- Ru₃NiPt₂Al₆ (Cmmm), (010) surface plane, 19.2 Å thick layer: DFT-r2SCAN γ_surf 1.9 J/m^2
- TiSeTe (P3m1): PBE+D3(BJ) V/N 23 Å³/atom
- ZrAl3 (Fmmm): DFT-PBEsol (remark: doubtful: it relaxed to a cell whose proportions differ from the given one's by over 8%) V/N 17 Å³/atom [lab value: ZrAl3 (I4/mmm): volume = 17.26 Å³/atom (diffraction)]
- BiSbSe2Te (R-3m), sheet, 3 layers: DFT-HSE06 (remark: doubtful) ionisation energy 5.6 eV
- Na2Cd3Se3S (R3m): PET-OMAD-S (machine-learned potential) formation energy per atom -0.7 eV/atom
- ordered Sn₀.₇₅Si₀.₂₅C (P4̄3m): DFT-PBE average ε∞ 9.438, long-wavelength index of refraction (isotropic average) 3.072, refractive index difference ne − no 0.000
- AlIn₃Ga₂As₆ (P1): PBE+D3 (remark: doubtful: it includes the strain energy of another functional's geometry) ΔE_mix vs. Imm2 In₂GaAs₃ and Imm2 Al₂GaAs₃ 4.535 meV per atom
- CaZnO₂ (P3m1), silver dopant on a calcium site (Ag_Ca) (site 1 of 3), 1/12 substitution: DFT-PBEsol lattice parameter along the a axis 3.470 Å, cell parameter along the c axis 16.47 Å, average bond length at the dopant site (4 nearest neighbors) 2.218 Å, per-atom volume change ΔV/V0 -0.483 %